Al1 As3 Ga2 (space group Imm2, No. 44), (010) slab, thickness t = 6.0 Å by PBE+D3 (remark: doubtful: it includes the strain energy of another functional's geometry) → surface energy 0.8 J/m2
Cr2F5 (space group C2/c) by DFT-LDA → lattice constant a 7.600 Å, lattice constant b 7.234 Å, lattice constant c 6.982 Å; vs lab value: a = 7.773, b = 7.54, c = 7.44 Å (single crystal, 295 K, single-crystal diffraction, on the paper's own axes)
Al1 As2 In4 N4 Sc1 (space group P3m1, No. 156) by r2SCAN meta-GGA → formation energy -0.3 eV/atom
Ga2 Ni1 S4 (space group C2/m, No. 12) by rev-vdW-DF2 → lattice constant a 6.271 Å, lattice constant b 3.613 Å, lattice constant c 12.01 Å
CuPt-ordered InGaP2 (space group R3m), (11-20) surface, 4.0 Å film by DFT (PBEsol) → ionization energy 5.5 eV
Mo2 Si6 W1 (space group C222, No. 21) by DFT (PBE) → bulk modulus 211 GPa
Pb5S3Se2 (space group R-3m), (11-20) surface, 8.5 Å film by r2SCAN meta-GGA → computed band gap 1.5 eV
Mo (space group R-3m, No. 166) by DFT (PBE) → lattice constant a 4.473 Å, lattice constant c 2.738 Å, density 10.08 g/cm³, mean distance to the nearest neighbour 2.738 Å, mean distance from Mo to its 8 nearest neighbours 2.739 Å; vs lab value: Mo (Im-3m): density = 10.22 g/cm³ (>99% pure)
As1 Ga2 Sb1 (space group Pmc2_1, No. 26), (010) slab, thickness t = 21.9 Å by DFT (PBE) (remark: doubtful: the gap is so narrow that the bands may be crossed or inverted) → computed band gap 0.0 eV; vs lab value: bulk GaAs0.5Sb0.5 (alloy, F-43m): band gap = 0.81 eV
K2TaNbO6 (space group P4/mmm), neutral Ta vacancy, 40-atom cell by DFT (PBEsol) (remark: doubtful: the moment doesn't fit the electron count, so bands are partly filled on this k-mesh) → net spin moment of the cell 4.878 μB, largest spin moment on one atom 0.506 μB
α-NaS (space group P-62m) by DFT (PBEsol) → volume 22 Å³/atom; vs lab value: NaS (R-3m): volume = 26.23 Å³/atom (diffraction)
B4 Sc1 Ta1 (space group Pmmm, No. 47), neutral H_i center, 24-atom host supercell by optB88-vdW → density of states within about 0.4 eV of the Fermi level 0.141 states/eV per atom
Ga1 P1 (space group R-3m, No. 166), (0001) slab, thickness t = 19.3 Å by PBEsol+SOC → work function 4.6 eV; vs lab value: Ga1 P1 (F-43m): work function = 4.7 eV
Hf2 Ni1 Pt1 Sn2 (space group R3m, No. 160), (11-20) slab, thickness t = 4.4 Å by DFT (PBEsol) → mean distance to the nearest neighbour 2.517 Å, distance between the film's outermost nuclei 2.628 Å, shortest distance between two atoms 2.372 Å
Ge5 Si7 (space group R3, No. 146) by DFT (PBEsol) → elastic constant C13 32.52 GPa, elastic constant C33 192.2 GPa, elastic constant C44 43.91 GPa
La1 Ni2 Si1 Sn1 (space group I4mm, No. 107), In_Si center, sublattice concentration 1/5 by DFT (PBE) → density of states within about 0.4 eV of the Fermi level 0.684 states/eV per atom
CuAg3Cl4 (space group P-43m), Co substituting for Cu, 1 in 4 by DFT (PBE) (remark: doubtful: the moment doesn't fit the electron count, so bands are partly filled on this k-mesh) → net spin moment of the cell 2.37 μB, largest spin moment on one atom 2.159 μB
Cd1 Mg1 O4 Zn2 (space group P3m1, No. 156), neutral H_i center, 32-atom simulation cell, with respect to the elemental phases by DFT-LDA → formation energy -0.1 eV
HfZrW4 (space group F-43m), Nb substituting for W, 1 in 16 by DFT (PBE) → density of states within about 0.4 eV of the Fermi level 0.517 states/eV per atom
Cr1 Ge1 Mo1 Si1 (space group P2_1, No. 4), (001) slab, thickness t = 14.5 Å by DFT (PBEsol) → density of states within about 0.2 eV of the Fermi level 0.655 states/eV per atom, spin polarisation near the Fermi level 15.54 %, largest spin moment on one atom 2.074 μB
Mg3 O5 Zn2 (space group I4/mmm, No. 139), (110) slab, thickness t = 6.4 Å by r2SCAN meta-GGA → electron affinity 2.6 eV
C3 N1 Zr4 (space group Pm-3m, No. 221) by PW91 → computed band gap 0.0 eV
As1 Ga1 In2 N2 (space group Imm2, No. 44) by DFT-LDA → density of states within about 0.2 eV of the Fermi level 0.168 states/eV per atom
Ge1 Sb2 Se4 (space group R3m, No. 160), free-standing 2D crystal, number of layers: 2 by rev-vdW-DF2 → cleavage energy 0.4 J/m2
BiSeCl (space group Pnma), (010) surface, 8.3 Å film by PBEsol+D3(BJ) → ionization energy 5.6 eV
TaNbN (space group P4/nmm), (100) surface, 4.7 Å film by DFT (PBEsol) → mean distance to the nearest neighbour 2.063 Å, distance between the film's outermost nuclei 3.175 Å, shortest distance between two atoms 1.991 Å
In2Ga2AlP5 (space group Cm), (010) surface, 7.9 Å film by B3LYP → computed band gap 2.5 eV
fergusonite LuTaO4 (space group C2/c, No. 15), (010) slab, thickness t = 5.4 Å by DFT (PBE) → electron affinity 3.1 eV
Cl1 Cs1 I1 Tl1 (space group P4mm, No. 99) by r2SCAN+D3(BJ) → mean electron effective mass 0.39 m_e
Ag1 Cl4 Li1 Na2 (space group R-3m, No. 166) by PET-OMat-S (machine-learned potential) → volume 21 Å³/atom
ZnCdSn2O6 (space group R3) by PBE+D3(BJ) → longitudinal speed of sound in a polycrystal 5.341 km/s, transverse speed of sound in a polycrystal 2.493 km/s, elastic Debye temperature 361.2 K
AlN (space group Fm-3m), (001) surface, 12.2 Å film by DFT (PBEsol) → ionization energy 4.8 eV; vs lab value: AlN (P63mc): ionisation energy = 9.5 eV (air-exposed epitaxial film, unchanged after sputter and anneal, synchrotron ARUPS)